At the DFT-r2SCAN level, ilmenite NaSbO3 (+0.5% equibiaxial strain in (0001)) shows an E_strain of 0.601 meV/atom and an average in-plane stress (tensile positive) of 1.594 GPa. At the MACE-MPA-0+D3(BJ) (machine-learned potential) level, a free-standing 2D crystal of ZnMgPI (+3% in-plane uniaxial strain perpendicular to the shortest lattice vector, other dimensions fixed) (remark: without LO-TO splitting) shows an ω_max(Γ) of 379 cm⁻¹. According to DFT-PBEsol, WCsN2F in P4/mmm has a volume of 14.3 Å^3/atom. At the DFT-r2SCAN level, Ti2NbN3 in I4/mmm (+2.25% biaxial strain in the (001) plane) shows a strain component in the direction normal to (001) of -0.953 %. At the PBE+U level, Tl3EuSi7 in R-3c shows a largest local magnetic moment (spin contribution) of 6.780 μB. According to DFT-HSE06, Mn2BiI in P3m1 has a net magnetic moment μ of 0.00 Bohr magnetons per atom. At the PBE+D3 level, CaCu2GeSe4 in I-4 shows an E_f of -0.56 eV per atom. According to DFT-r2SCAN, face-centered cubic Pd has a density of states within about 0.2 eV of the Fermi energy of 2.076 states/eV per atom, an avg. Fermi velocity v_F of 2.897 10⁵ m/s, a shear modulus (VRH average) of 42.19 GPa, an aggregate Young's modulus Y (VRH) of 117.7 GPa, an elastic stiffness coefficient c11 of 214.9 GPa and an elastic stiffness coefficient c12 of 171.0 GPa. In experiments on it, the shear modulus is 43.6 GPa (fcc), the Young's modulus is 112 GPa (in tension), the C11 is 227 GPa (single crystal) and the C12 is 176.1 GPa (fcc, 0 K). At the r2SCAN+D3(BJ)-ATM level, AlB3N4 in Imm2 (under 2 GPa pressure) shows an effective mass of electrons of 0.62 m_0. At the DFT-PBEsol level, TaSn in P-3m1 shows an avg. Fermi velocity v_F of 3.661 10⁵ m/s. At the DFT-PBEsol level, SnPb5 in I-4m2 (at 1 GPa) shows a volume of 38.9 Å^3/atom. At the r2SCAN+rVV10 level, SiC in P-6m2 (+2% uniaxial deformation along [1-100], cell otherwise fixed) (remark: doubtful) shows a harmonic average of the effective mass of holes over crystal directions of 0.749 m_0. Experiment gives unstrained SiC (6H, P63mc) a hole mass of 1 m_e (single overall value). According to PET-MAD-S 1.6 (machine-learned potential), pre-perovskite PbTiO3 in I4/m (+1.5% biaxial strain in the (001) plane) has an E_strain of 1.839 meV/atom and an average in-plane stress (tensile positive) of 1.293 GPa. At the DFT-r2SCAN level, TlKBr2 in P-3m1 shows a volume of 36.8 Å^3/atom. At the r2SCAN+rVV10 level, ZnSCl in P2_1/m shows a calculated E_g of 0.00 eV. According to DFT-PBEsol, SnSi4C5 in P3m1 (at 1.5 GPa) has a volume of 11.3 Å^3/atom. According to DFT-PBE, Zr3TiSiAl3 in Pm has a ρ_calc of 4.925 g/cc, a mean nearest-neighbor separation of 2.837 Å, a unit cell dimension a of 5.969 Å, a unit cell dimension b of 2.972 Å, a c lattice constant of 8.184 Å and a conventional unit-cell parameter β of 90.06 degrees. At the DFT-PBE level, a sheet of CrFeBr6 (+1.6% biaxial strain in its plane) (remark: not the ground state) shows an electron affinity χ of 6.11 eV. According to PET-OMAD-S (machine-learned potential), HgCd3S4 in P-43m (same cell size and shape as Cd3HgSe4) has a polycrystalline longitudinal elastic wave velocity v_l of 3.418 km/s, a polycrystalline transverse sound velocity of 1.962 km/s and a Debye temperature Θ_D from the average sound velocity of 213.0 K. According to HSE06@PBE, Li2TaNbO6 in R-3 (-1% biaxial strain in the (10-10) plane) has a calculated smallest valence-to-conduction band gap at the same k-point of 4.843 eV. At the DFT-PBE level, AuIrMo6 in Pm-3 ((110)-plane biaxial strain: +3%, cell clamped out of plane) (remark: doubtful: the k-mesh, or the interpolation on it, may be too coarse) shows a shortest Au nearest-neighbour distance of 2.868 Å. According to DFT-r2SCAN, SnOS in P213 (+1% uniaxial strain along [110]) has a calculated E_g of 0.32 eV. At the optB88-vdW level, SnTiTe4 in P2/m shows a volume of 31.9 Å^3/atom. According to DFT-PBEsol, TiZr3HfN5 in Cm (uniaxial [001] strain of -1.2%) has a density of states within about 0.2 eV of the Fermi energy of 0.358 states/eV per atom, an E_strain of 1.711 meV/atom and a uniaxial stress (+ tensile, − compressive) of -3.960 GPa. According to DFT-PBEsol, CoMoSi in F-43m (-1% equibiaxial strain in (001)) has a volume of 13.7 Å^3/atom. At the PBE0 level, WS2 in P6_3/mmc (-3% equibiaxial strain in (0001)) shows a calculated E_g of 2.18 eV. Measurements on WS2 (layered van der Waals crystal, P63/mmc) find a band gap of 1.4 eV (300 K, ionic liquid-gated ambipolar transistor transfer curves). According to DFT-PBE, ZnVZr in P-62c has a unit cell dimension a of 7.908 Å and a c lattice constant of 5.776 Å. According to DFT-PBEsol, Ga3InPAs3 in Pm (uniaxial [010] strain of -1.5%) has a unit cell dimension a of 7.033 Å, a unit cell dimension b of 3.973 Å, a c lattice constant of 7.046 Å, a ρ_calc of 5.197 g/cc, a mean nearest-neighbor separation of 2.430 Å and a shortest In nearest-neighbour distance of 2.522 Å. At the MACE-MPA-0 (machine-learned potential) level, Ti3Nb5N8 in P2/m (uniaxial [010] strain of -3%) shows an E_strain of 8.086 meV/atom and a uniaxial stress (+ tensile, − compressive) of -8.553 GPa. According to DFT-PBEsol, Ru2W2GeSi7 in Pm has a volume of 13.4 Å^3/atom. At the DFT-r2SCAN level, GeHf2O6 in C222 (remark: doubtful: it includes the strain energy of another functional's geometry) shows an E_f of -2.94 eV per atom. At the HSE06@PBE level, Mg2HgSeTe2 in I-4m2 shows a calculated E_g of 1.44 eV.